Simulation summary

Task: estimate the WC result for CaLaAuCu (Amm2) (on the lattice of CaLaPdCu).
Answer: calculated bandgap 0.00 eV

Q: What does HISS give for WN (Cm)?
A: The calculated bandgap is 0.00 eV.

Q: What does DD-r²SCANH give for InAlMo2O8 (P-3m1)?
A: The calculated bandgap is 5.18 eV.

Q: What does HSE12s give for CoRu3Pd4Si4 (I-42m)?
A: The calculated bandgap is 0.00 eV.

Task: estimate the M08-HX result for La2YScO6 (P1).
Answer: calculated bandgap 7.96 eV

Task: estimate the HSE06 hybrid DFT result for Ti2TaW5 (C2/m) (+4.5% biaxial strain in the (001) plane).
Answer: calculated bandgap 0.00 eV

Q: What does HSE06 hybrid DFT give for Ti2PdAu3 (P4mm)?
A: The calculated bandgap is 0.00 eV.

In experiments on ScBa2TaO6 (Fm-3m), the band gap is 4.66 eV (powder, diffuse reflectance).
Task: estimate the r2SCAN meta-GGA result for ScBa2TaO6 (Amm2) (remark: doubtful: two programs disagree under PBEsol).
Answer: calculated bandgap 1.89 eV